First-principles data

- alpha-GeSe (Pnma, #62), substitutional Bi on the Se site, 1 out of 16: LDA calculated largest energy gap near the Fermi level 0.458 eV, calculated E_gap (HOMO-LUMO) 0.000 eV [experiment: undoped GeSe (orthorhombic, Pnma): band gap 1.14 eV (single crystal)]
- hexagonal Zn3Ni2Y (P6/mmm, #191), neutral Y vacancy, 36-site supercell, all Δμ = 0 relative to the elemental phases: r²SCAN+rVV10 ΔE_f 4.36 eV
- 2H-SnS2, neutral Sn vacancy, cell size N_atoms = 27: r²SCAN+D3(BJ) average outward displacement of the defect's nearest neighbors -0.070 Å, maximum host-atom displacement 0.074 Å
- monoclinic HgK2Te2 (C2/m, #12), (0 1 0) slab, 10.6 Å thick film: SG4 ionization potential 4.55 eV
- monoclinic Cs2GeSe3 (C2/m, #12), neutral Se vacancy (site 1 of 3), cell size N_atoms = 36: HSE calculated largest energy gap near the Fermi level 2.237 eV, calculated E_gap (HOMO-LUMO) 2.237 eV
- Ag2CdP2S6, neutral P-on-S antisite in a sheet, 33-atom cell, from the pure elements: r²SCAN ΔE_f 1.96 eV
- cubic CrMo (Fd-3m, #227), (0 0 1) slab, 12.0 Å thick film: GGA-PBEsol (remark: doubtful) work function Φ 3.89 eV
- hexagonal AlGaPt2Zr2 (P-6m2, #187): optB88-vdW DOS near E_F (about ±0.4 eV) 0.669 states/eV per atom
- rhombohedral Al2AsSb (R-3m, #166), substitutional Bi on the Sb site, 1 out of 13: HSE substitution energy 0.29 eV
- Sr2NiCu (R3m): HSE (remark: doubtful: it includes the strain energy of another functional's geometry) formation energy -0.04 eV atom⁻¹
- orthorhombic TiZr3Hf4 (Pmn2_1, #31), substitutional Na on the Zr site (site 1 of 2), 1 out of 12: PET-MAD-S 1.6 (machine-learned potential) substitution energy 1.87 eV
- alpha-MoNiO4, substitutional Nb on the Mo site (site 1 of 2), 1 out of 4: r²SCAN cell parameter a 9.471 Å, cell parameter along the b axis 8.765 Å, unit-cell edge length c 7.655 Å, average distance from the impurity site to the 4 nearest atoms 1.898 Å, change in average atomic volume -0.361 %
- SrGeS3 (Pm-3m): WC DOS near E_F (about ±0.4 eV) 0.483 states/eV per atom
- monoclinic In4PAs3 (Cm, #8), (0 1 0) slab, 4.3 Å thick film: HSE calculated energy band gap 2.28 eV
- Sr3Ga2O6 (I4/mmm): GGA-PBEsol cell volume per atom 13.5 Å3/atom
- trigonal Co3Fe2Ge (P-3m1, #164), (10-10) slab, 10.3 Å thick film: HISS DOS near E_F (about ±0.2 eV) 0.176 states/eV per atom, spin polarization around the Fermi energy 27.35 %, maximum atom-resolved spin moment 3.352 μB
- Ti4Mn3Rh (Pmmm), Re substituting for Mn (site 1 of 2), 1 in 12: r²SCAN+rVV10 (remark: doubtful) DOS near E_F (about ±0.4 eV) 0.672 states/eV per atom, spin polarization around the Fermi energy -63.02 %, total magnetic moment per cell 6.019 μB, maximum atom-resolved spin moment 1.845 μB
- Pt2Al3 (P-3m1), Ru substituting for Pt, 1 in 18: HSE DOS near E_F (about ±0.4 eV) 0.184 states/eV per atom
- orthorhombic BiAg5Pd6 (Cmmm, #65), (0 1 0) slab, 18.7 Å thick film: GGA-PBEsol work function Φ 4.81 eV
- rhombohedral YNaSSe (R3m, #160), (11-20) slab, 6.0 Å thick film: vdW-DF3-opt2 (remark: doubtful: it includes the strain energy of another functional's geometry) surface energy γ 1.00 J/m²
- trigonal InBaLiCl6 (P312, #149): GGA-PBEsol (remark: doubtful) reciprocal of the direction-averaged inverse hole effective mass 3.240 mₑ
- CsCl-type CoSi (Pm-3m, #221): r²SCAN cell parameter a 2.764 Å
- tetragonal InAg2Y3 (P4/mmm, #123), (1 1 0) slab, 10.2 Å thick film: r²SCAN DOS near E_F (about ±0.2 eV) 0.798 states/eV per atom
- tetragonal RhRu4Ti5 (P4/mmm, #123): BEEF-vdW (remark: doubtful: it includes the strain energy of another functional's geometry) formation energy -0.75 eV atom⁻¹
- Zr6SnGeSi2 (Amm2): LDA (remark: doubtful: it includes the strain energy of another functional's geometry) formation energy -0.83 eV atom⁻¹
- trigonal NbAlCN (P3m1, #156): GGA-PBEsol DOS near E_F (about ±0.4 eV) 0.182 states/eV per atom
- hexagonal Pt3Ti5 (P6_3/mcm, #193), neutral Ti vacancy (8-fold site), in the titanium-rich limit, using a cell of 32 atoms: GGA-PBEsol ΔE_f 1.70 eV
- CoPtO2 delafossite, substitutional Au on the Pt site, 1 out of 7: r²SCAN substitution energy 1.02 eV
- hexagonal MoSi2C3 (P6_3mc, #186): LDA DOS near E_F (about ±0.4 eV) 0.309 states/eV per atom
- rhombohedral AuV6 (R-3, #148), (10-10) slab, 6.4 Å thick film: GGA-PBEsol surface energy γ 2.54 J/m²
- hexagonal Mo2S2SeTe (P-6m2, #187), neutral Se on the S site (site 2 of 2), cell size N_atoms = 36: optB88-vdW calculated largest energy gap near the Fermi level 0.311 eV, calculated E_gap (HOMO-LUMO) 0.311 eV
- orthorhombic CrTi2CN2 (Immm, #71), (0 0 1) slab, 13.3 Å thick film: r²SCAN magnetic moment per atom 0.43 Bohr magnetons per atom